* Al2Ga6Te3Se3S2 (Pm): PET-OMAD-S+D3(BJ) (machine-learned potential) B$_{0}$ 37 GPa
* SrCaZn$_{4}$P$_{4}$ (C2/m): DFT (PBEsol) computed VBM–CBM gap 0.7 eV
* MoAl$_{5}$ (P-1), neutral Al monovacancy (VAl) (next to 10 Al and 2 Mo), supercell of 36 atoms: DFT (r2SCAN) mean outward displacement of first-shell atoms from the defect site -0.061 angstrom, maximum host-atom displacement 0.222 angstrom
* TiO2 (P6222): revPBE mean atomic volume 20 Å³ per atom [experiment: TiO2 (P42/mnm): volume 10.39 Å³/atom (300 K, diffraction)]
* tetragonal lanthanum vanadate, substitutional Sn impurity at the vanadium site (Sn$_\text{V}$), 1 out of 6: DFT (PBE) (remark: doubtful) substitutional energy 6.7 eV
* MgFeF$_{4}$ (Cmmm): SevenNet-l3i5 (machine-learned potential) mean atomic volume 12 Å³ per atom
* InGa$_{2}$P$_{2}$As (Cm): vdW-DF electron effective mass m* 0.07 m_e
* InGaN$_{2}$, (11-20) slab, ~8 Å thick, indexed on the ordered crystal's axes: HSE06@PBE computed VBM–CBM gap 1.7 eV
* Ta$_{2}$VN$_{3}$ (P-62m): DFT (LDA) (remark: doubtful: it includes the strain energy of another functional's geometry) formation energy per atom -1.5 eV/atom
* IrPdGe (P4/nmm), Si substituting for Ge, 1 in 8: optB88-vdW (remark: doubtful: it includes the strain energy of another functional's geometry) substitutional energy -0.9 eV
* InSbTe$_{3}$ (R3m), 2D sheet, N = 2 layers: PBE+D3(BJ) (remark: doubtful) conduction band minimum below the vacuum level 4.5 eV
* rhombohedral indium sesquioxide, neutral H interstitial (H$_\text{i}$), supercell of 40 atoms: PW91 computed largest energy gap near the Fermi level 1.153 eV, computed ε(lowest unoccupied) − ε(highest occupied) 0.000 eV [experiment: undoped In2O3 (corundum type, R-3c): band gap 3.0 eV (approximate)]